compound	space group	system	method	remark	result	measured
C12H16CdN2S8	C2/m	(010) plane strained biaxially by -1.6%	DSH	-	theoretical band gap 3.58 eV	-
GaMnSc	P4/nmm	-	SevenNet-l3i5 (machine-learned potential)	-	shear modulus (Hill average) 27.46 GPa; Young's modulus (Hill average) 74.55 GPa; elastic constant C11 96.45 GPa; elastic constant C12 83.48 GPa; elastic constant C13 70.72 GPa; elastic constant C33 151.3 GPa	-
V2Hf2SiGe	Cmcm	-	PBEsol	-	density of states within about 0.4 eV of the Fermi level 0.577 states/eV per atom	-
Cu2SrSiSe4	I222	-	r2SCAN	-	energy of formation -0.85 eV/atom	-
La2Sn2O7	Fd-3m	-	HSE06	-	volume 13.9 Å³/atom	-
AlPd8	I4/mmm	-	GFN1-xTB (tight binding)	-	volume 15.4 Å³/atom	-
C6H11AuCl2S3	P212121	+2% uniaxial strain along [001], other dimensions held	HSE06+D3	-	mean electron mass 2.37 m_e	-
HfFr2Cl6	P-3m1	-	SG4	-	theoretical band gap 4.24 eV	-
Tl3GaAlSb5	Imm2	+1.6% biaxial strain in the (010) plane, other dimensions held	r2SCAN	-	mean distance to the nearest neighbour 2.798 Å; shortest distance from Ga to its first shell of neighbours 2.728 Å; longest distance from Ga to its first shell of neighbours 2.743 Å	-
InCuAl2O4	P-6m2	-2.25% uniaxial strain along [11-20]	r2SCAN	-	lowest optical phonon at the zone centre (negative if imaginary) 60.92 cm⁻¹	-
SnCr2CoO6	R3	-	PBEsol	-	largest spin moment on one atom 2.796 μB	-
Cu4CoNb	F-43m	-	PBEsol	-	bulk modulus 199 GPa	-
Mn2SSe2	R-3m	-	rev-vdW-DF2	-	theoretical band gap 0.00 eV	-
Co3Ca2As4	P4mm	-	r2SCAN	-	energy of formation -0.63 eV/atom	-
MnCu3Zn4	P4/mmm	+0.75% biaxial strain in the (100) plane	MS1	-	density of states within about 0.2 eV of the Fermi level 0.323 states/eV per atom; spin polarisation near the Fermi level -22.21 %; largest spin moment on one atom 2.980 μB	-
Nb2TiPtS8	P3m1	at 3 GPa	optB88-vdW	-	density of states within about 0.4 eV of the Fermi level 0.384 states/eV per atom	-
YCo2Si2	I4/mmm	-	PBEsol	-	volume 14.3 Å³/atom	-
Nb7Mo	P4/mmm	+1.5% biaxial strain in the (110) plane, other dimensions held	r²SCAN+D3(BJ)	-	density of states within about 0.2 eV of the Fermi level 1.288 states/eV per atom; mean in-plane stress, positive in tension 5.570 GPa	-
B6NP5	Pmm2	-1.5% biaxial strain in the (001) plane	TASK	-	onset of strong absorption (10 per μm) 3.832 eV; reflectance at 589 nm 25.28 %; refractive index at 589 nm 3.022; extinction coefficient at 589 nm 0.017; refractive index at 193 nm 4.359; extinction coefficient at 193 nm 1.780	-
SnInMgP	P4mm	-	SevenNet-l3i5 (machine-learned potential)	-	energy of formation -0.09 eV/atom	-
CoNiPt2	P-6m2	-	r²SCAN+rVV10	-	volume 13.2 Å³/atom	-
NiNb2	Fmmm	-	r2SCAN	-	density of states within about 0.2 eV of the Fermi level 0.785 states/eV per atom; mean Fermi velocity 4.465 10⁵ m/s; shear modulus (Hill average) 64.12 GPa; Young's modulus (Hill average) 173.0 GPa; Poisson's ratio (Hill average) 0.349; longitudinal speed of sound in a polycrystal 5.610 km/s	-
GaAl2N2As	P3m1	-	vdW-DF2	-	energy of formation -0.68 eV/atom	-
TiZr3S8	P-43m	-	WC	-	theoretical band gap 0.58 eV	-
Ge3STe2	Cm	-	N12	-	theoretical band gap 0.51 eV	-
PdIr2CoY2	C2/m	-	PBEsol	not the ground state	volume 16.9 Å³/atom	-
IrCo2TiSi5	P3m1	(0001) plane strained biaxially by +1%	HSE03	-	theoretical band gap 0.00 eV	-
cubic PbHfO3	Pm-3m	-	RS-DDH	-	theoretical band gap 3.60 eV	PbHfO3 (perovskite, Pbam): band gap 3.4 eV (optical measurement)
CsRbMgI4	Cmcm	-	HSE06	-	energy relative to the I4mm order 0.364 meV/atom	-
SnCuU	P63/mmc	(0001) plane strained biaxially by +2%	PBEsol	-	density of states within about 0.2 eV of the Fermi level 1.315 states/eV per atom; spin polarisation near the Fermi level 38.66 %; largest spin moment on one atom 2.067 μB; energy relative to the unstrained cell 8.616 meV/atom; mean in-plane stress, positive in tension 3.575 GPa	-
FeMnTi2	Pm-3m	-	PBEsol	-	elastic Debye temperature 513.6 K	-
gadolinium dicarbide (GdC2)	C2/c	-	HSE12s	-	volume 14.7 Å³/atom	-